Simulation summary

- Sn2CSi(11-20) slab [P3m1, no. 156], film 5.9 angstroms in thickness: SevenNet-l3i5 (machine-learned potential) surface energy σ 0.66 J m-2
- Mg4ZnO5 [Immm], (010) surface, 8.4 Å film: DFT (PBEsol) IP 4.98 eV
- pyrite-type palladium diselenide(001) slab, film 12.7 angstroms in thickness: r2SCAN meta-GGA E_vac − E_F 5.01 eV; vs lab value: PdSe2 (puckered pentagonal layered, Pbca): work function 4.88 eV (film, 20 layers, Kelvin probe force microscopy)
- alpha-cristobalite-like carbon dioxide [P41212, no. 92], Sb dopant on a C site, dopant: Sb, 12.5%: LAK total spin moment per cell 1 μ_B, maximum local spin moment 0.265 μ_B
- MgSn2O5(001) slab [Cmcm, no. 63], film 10.2 angstroms in thickness: PBE+D3(BJ) (remark: doubtful: it includes the strain energy of another functional's geometry) surface energy σ 1.84 J m-2
- Ta2O5 [Cmmm], N substituting for O (site 3 of 3), 20% N: DFT (PBE) (remark: doubtful) maximum local spin moment 0.505 μ_B
- HfSi2N4 [I-42d, no. 122]: DFT (PBE) cell volume per atom 10.6 Å3/atom
- WNbSi4 [C2/m, no. 12], neutral W-on-Si antisite (next to 2 Nb, 5 Si and 3 W), 36-atom simulation cell, with respect to the elemental phases: SevenNet-l3i5 (machine-learned potential) defect formation energy 2.06 eV